Computed values

r2SCAN+U gives SmNiO3 [R-3] (remark: 4f moments left out) a site magnetic moment (max.) of 1.43 μB, a saturation magnetization of 0.22 T and a FM stabilisation energy against the most favourable competing order of 33 meV per magnetic atom.

r²SCAN gives orthorhombic Bi2SiO5 [Cmc21] a cell volume per atom of 14.0 Å³ per atom.

GGA-PBEsol predicts that C1 Ga2 Ni1 W3 [Fd-3m] has a calculated density of 14.33 g/cc, an energy above the lowest-energy combination of other phases of 80 meV/atom and a D(EF) of 0.53 per eV per atom.

r²SCAN predicts that Ca2 Li2 Sn2 Te5 [P-3m1] has a cell volume per atom of 30.2 Å³ per atom.

HSE gives perovskite DyGaO3 (remark: 4f levels left out) a computed smallest direct band-gap energy Eg,dir of 5.80 eV and a computed band-gap energy (incl. SOC) of 5.78 eV.

r²SCAN gives Hf3 Os2 Pd2 [I4/mmm] a calculated density of 15.81 g/cc, an energy above the lowest-energy combination of other phases of 13 meV/atom, an atomization energy per atom of 7.00 eV/atom and a D(EF) of 0.26 per eV per atom.

derived from a search for surface states (r2SCAN) predicts that Al4 O7 Sr1 [C2/c] (remark: may differ on a face or cut of like energy) has a surface band gap as a percentage of the bulk gap at the semi-local level of 85 %.

r2SCAN+rVV10 predicts that Dy3 Si4 Sr1 [Pmmn] has a cell volume per atom of 22.6 Å³ per atom.

r²SCAN gives O7 Sn1 Zr3 [Pmmn] a computed bandgap of 1.97 eV.

r2SCAN+U (on a learned potential's structures, which DFT didn't relax again where its forces were small, with any size correction from that potential's own relaxations) gives Ca6 O8 V1 [Fm-3m] (remark: here with no correction for the supercell's size) an activation energy for oxygen migration by the vacancy mechanism along the most favourable path of 1.82 eV.

r²SCAN gives C2 Hf1 Sc3 [P-3m1] a calculated density of 5.43 g/cc, an energy above the lowest-energy combination of other phases of 26 meV/atom, an atomization energy per atom of 6.24 eV/atom and a D(EF) of 0.35 per eV per atom.

r2SCAN+rVV10 predicts that Al6 Cs1 K1 N4 O4 [C222] has a bulk modulus B of 129 GPa.

r2SCAN0 gives Ba26 C1 Hf1 O26 [Fm-3m] an enthalpy of formation of -2.64 eV/atom.

the study of a defect (r2SCAN, against HSE06's band edges) predicts that an interstitial H atom (H_i) in Be1 Te2 Zn1 [Pna21] has a formation energy of the defect with the Fermi level at mid-gap, under growth conditions that favour it of 1.67 eV.

r²SCAN gives Fe1 Si36 W17 [P4/mmm] an enthalpy of formation of -0.29 eV/atom.

PET-OMat corrected by r2SCAN, by classical dynamics predicts that Cu4 O5 S4 Sr3 Tc2 [C2/m] (element: Cu, temperature: 600, vacancies: 0) has a log Cu tracer diffusivity (or upper bound) in the defect-free crystal at 600 K of -5.41 log₁₀ of cm²/s, a log σ_ion (or upper bound) for Cu in the ideal lattice from DFT-corrected MLIP MD at T = 600 K of -0.47 S/cm and an Arrhenius activation energy of copper diffusivity in the pristine bulk crystal from MD simulations using a DFT-corrected machine-learning potential of 0.25 eV.

r²SCAN gives Ag2 Au10 Cu21 Pd3 [Pmmm] a cell volume per atom of 13.8 Å³ per atom.

r²SCAN gives the (11-22) surface plane of Ga2 Y1 [P6/mmm] a surface energy σ of 1.25 J m-2.

r²SCAN predicts that the (0 0 1) surface plane of Ga1 Mg18 Ni8 Sb8 Te12 Zn1 [Pm] has an adsorption energy of intact H2 (r²SCAN) of -0.48 eV.

r²SCAN predicts that Mn3 Sb2 Sn1 [P63/mmc] has a net magnetic moment μ of 1.79 Bohr magnetons per atom.

r²SCAN gives Ba2 O9 Ta5 [P4/mmm] a cell volume per atom of 13.3 Å³ per atom.

HSE predicts that alpha-PbO2-type SnO2 [Pbcn] has a computed bandgap of 3.22 eV. Experimentally, SnO2 (Pbcn) has a band gap of 3.74 eV (film, optical transmission).

G0W0 with spin-orbit coupling predicts that Li2ZnSnTe4 [I-4] has a computed bandgap of 1.98 eV.

r2SCAN+rVV10 predicts that Cd1 In2 P4 Sn1 [I-42m] has a donor level depth EC − ED (hydrogenic model) of 6.4 meV, a hydrogenic donor radius of 87.4 Å and a static dielectric constant for point-charge screening of 12.9.

GGA-PBEsol predicts that N3 O1 Zr4 [Pm-3m] has a cell volume per atom of 11.8 Å³ per atom.

r2SCANh gives Be1 Sb2 Sr2 [P42/mcm] a cell volume per atom of 30.1 Å³ per atom.

r2SCAN+U predicts that CsCu3Co4Ge2O12 [C2/m] has an area-weighted mean surface energy from the Wulff construction of 0.67 J m-2, a percentage of total facet area from the dominant form in the equilibrium morphology of 60 %, an equilibrium morphology flatness of 2.87, an elongation of the Wulff shape of 1.07 and a formation energy at a particle size of 5 nm of -1.310 eV/atom.

r2SCAN+rVV10 gives the (1 2 0) surface plane of As1 B2 P1 [Pna21] an ionization energy of 5.05 eV.

r²SCAN gives Na4Zn3S5 [Pnma] a bulk modulus B of 46 GPa.

r²SCAN gives the (0001) surface plane of Co1 Ta1 [R-3m] a surface energy σ of 2.66 J m-2.

HSE predicts that Mg1 O6 Y2 Zr1 [P21/c] has a computed smallest direct band-gap energy Eg,dir of 6.46 eV, a calculated density of 5.31 g/cc and an energy above the lowest-energy combination of other phases of 60 meV/atom.

r²SCAN gives the (01-12) surface plane of Os2 Re3 Sc2 Zr1 [R-3m] a surface energy σ of 2.60 J m-2.